Simulation summary

Calculations on FeSi-type RuSi with PET-OMAD-S (machine-learned potential) yield a bulk modulus of 203 GPa.

Calculations on In$_{2}$O$_{3}$ (P$\bar{3}$m1, #164) with PBE yield a bulk modulus of 109 GPa. When In2O3 (Ia-3) is measured, the bulk modulus is 184 GPa (powder, synchrotron XRD in diamond anvil cell at room temperature).